DFT results

According to GLLB-SC, AlBN₂ (P3m1, trigonal) ((0001) in-plane biaxial strain of +2%, no out-of-plane cell relaxation) has a direction-averaged hole mass m_h (harmonic mean) of 0.971 m_e.

At the GGA-PBE level, CaPbTe₂ (P4/mmm, tetragonal) (under biaxial strain of +0.8% in the (001) plane) shows an E(ε) − E(0) of 1.300 meV atom⁻¹ and an average in-plane stress (tensile positive) of 0.767 GPa.

At the MACE-MPA-0 (machine-learned potential) level, ordered CuS₀.₅Se₀.₅ (P6̄m2, hexagonal) shows a ΔE_f of -0.06 eV/atom.

At the WC level, 3R-LiTiS₂ (R3̄m, rhombohedral) shows a D(E) averaged from about 0.2 eV below to about 0.2 eV above E_F of 0.592 states/eV per atom and a mean magnitude of the group velocity on the Fermi surface of 3.210 10⁵ m/s.

According to PBE+D3(BJ), AlB₇N₈ (P6̄m2, hexagonal) has a calculated bandgap energy of 3.35 eV.

According to GW (G₀W₀@PBE), wurtzite ZnO (P6₃mc, hexagonal) (shear strain of +3.6% between the [0001] and [112̄0] directions) has a calculated bandgap energy of 1.60 eV. When unstrained ZnO (wurtzite, P63mc) is measured, the band gap is 3.2 eV.

According to LDA+U, ZnF₂ (Fm3̄m, cubic) has a mean atomic volume of 9.5 Å3/atom. In experiments on ZnF2 (P42/mnm), the volume is 11.56 Å³/atom (diffraction).

At the LDA+U level, MgCoTi2O6 (R3) (+3.6% uniaxial strain along [1-100], other dimensions held) shows a total magnetic moment per atom of 0.30 μB/atom.